{"formula": "Sn₂Ga₆Cu₃Ca₃Si", "sg": "No. 5", "case": "under an applied pressure of 3 GPa", "xc": "PET-OMat-S (machine-learned potential)", "mean atomic volume [A^3/atom]": 19.2}
{"formula": "CoNa₂S₂", "sg": "No. 72", "xc": "optB88-vdW", "remark": "doubtful: it includes the strain energy of another functional's geometry", "formation energy from the elements [eV atom⁻¹]": -0.88}
{"formula": "IGZO (InGaZnO₄)", "sg": "No. 160", "case": "(11-20) biaxial strain, ε∥ = +3%, ε⊥ = 0", "xc": "DSH", "calculated direct gap Eg,dir [eV]": 3.599, "measured": "unstrained InGaZnO4 (R-3m): band gap 3.27 eV (powder, optical gap)"}
{"formula": "Sc4ZrAg5", "sg": "P4/mmm", "xc": "DFT (PBEsol)", "frequency of the lowest Γ-point optical mode (negative values denote imaginary frequencies) [1/cm]": 49.72}
{"formula": "C₁₂H₆N₂O₂S₂", "sg": "No. 14", "case": "under an applied pressure of 6 GPa", "xc": "HSE06+D3(BJ)", "calculated band-gap energy [eV]": 1.33}
{"formula": "NiPd₃Mn₂", "sg": "No. 12", "case": "uniaxial strain ε = -2.4% along [010]", "xc": "r²SCAN+SOC", "magnetic moment per atom [Bohr magnetons per atom]": 1.63}
{"formula": "Lu₂CCl₂", "sg": "No. 166", "case": "ε = +2% along [1-100], all other strain components zero", "xc": "TASK", "remark": "doubtful", "me* [m₀]": 0.53}
{"formula": "Zr₂HfScN₄", "sg": "No. 10", "xc": "DFT (r2SCAN)", "incompressibility [GPa]": 255}
{"formula": "niobium diboride (NbB₂)", "sg": "No. 191", "case": "at the lattice parameters of WB₂", "xc": "DFT (PBEsol)", "stiffness matrix element C13 [GPa]": 263.5, "stiffness matrix element C33 [GPa]": 471.6, "stiffness matrix element C44 [GPa]": 272.6, "Voigt-Reuss-Hill Poisson ratio ν_VRH": 0.230, "vL (polycrystal) [km s⁻¹]": 9.637, "vt (polycrystal) [km s⁻¹]": 5.707}
{"formula": "MnGaAl3", "sg": "Imma", "case": "spins alternating (110) planes", "xc": "DFT (PBEsol)", "calculated band-gap energy [eV]": 0.00}
{"formula": "MnSi₆", "sg": "No. 63", "xc": "DFT (r2SCAN)", "DOS within ~0.4 eV of EF [states/eV per atom]": 0.351}
{"formula": "Mn3Pt5", "sg": "P2/m", "case": "-1% biaxial strain in the (001) plane", "xc": "hybrid DFT (HSE06)", "calculated band-gap energy [eV]": 0.00}
{"formula": "Fe5BGe2", "sg": "I4/mcm", "xc": "DFT (r2SCAN)", "mass per unit volume [g/cc]": 7.960, "average nearest-neighbor distance ⟨dNN⟩ [Å]": 2.255, "lattice constant a [Å]": 8.990, "unit-cell parameter c [Å]": 4.494, "mean bond length between the Ge site and its 10 nearest neighbours [Å]": 2.524}
{"formula": "SrCuSe2", "sg": "Cmcm", "xc": "MACE-MPA-0 (machine-learned potential)", "remark": "without LO-TO splitting", "highest optical phonon frequency at Γ [1/cm]": 262}
{"formula": "Fe₂Sc₇Te₂", "sg": "No. 44", "xc": "DFT (r2SCAN)", "remark": "doubtful: it includes the strain energy of another functional's geometry", "formation energy from the elements [eV atom⁻¹]": -0.49}
{"formula": "TaSn3S8", "sg": "P-3m1", "xc": "r²SCAN+rVV10", "remark": "doubtful: it includes the strain energy of another functional's geometry", "formation energy from the elements [eV atom⁻¹]": -0.72}
{"formula": "HfSc₂SrO₆", "sg": "No. 148", "xc": "DFT (PBEsol)", "stiffness matrix element C33 [GPa]": 230.4, "stiffness matrix element C44 [GPa]": 59.12, "Voigt-Reuss-Hill Poisson ratio ν_VRH": 0.287, "vL (polycrystal) [km s⁻¹]": 6.562, "vt (polycrystal) [km s⁻¹]": 3.584, "Debye temperature derived from elastic moduli [K]": 495.4}
{"formula": "TaGd₆O₁₂", "sg": "No. 148", "xc": "MACE-MPA-0 (machine-learned potential)", "frequency of the lowest Γ-point optical mode (negative values denote imaginary frequencies) [1/cm]": 83.11}
{"formula": "GeTe3", "sg": "P21/m", "xc": "SCAN", "DOS within ~0.2 eV of EF [states/eV per atom]": 0.526}
{"formula": "Ga₂Al₅As₄Bi₃", "sg": "No. 160", "xc": "optPBE-vdW", "formation energy from the elements [eV atom⁻¹]": -0.22}
{"formula": "Fe₂MnSi₃", "sg": "No. 65", "xc": "PBEsol+SOC", "DOS within ~0.2 eV of EF [states/eV per atom]": 0.564, "maximum local spin moment [μ_B]": 1.579, "largest orbital moment magnitude on any atom [μ_B]": 0.030}
{"formula": "Fe4PdMn4", "sg": "I4/mmm", "xc": "DFT (PBEsol)", "remark": "doubtful", "calculated band-gap energy [eV]": 0.00}
{"formula": "SnZnTm", "sg": "No. 194", "case": "at the lattice parameters of TmZnAl", "xc": "hybrid DFT (HSE06)", "calculated band-gap energy [eV]": 0.00}
{"formula": "CuBC4N4", "sg": "P-43m", "case": "+2% biaxial strain in the (110) plane, other dimensions held", "xc": "B3LYP", "remark": "doubtful: the step to a band edge, which was taken from another method's bands, may not hold here", "calculated band-gap energy [eV]": 5.07}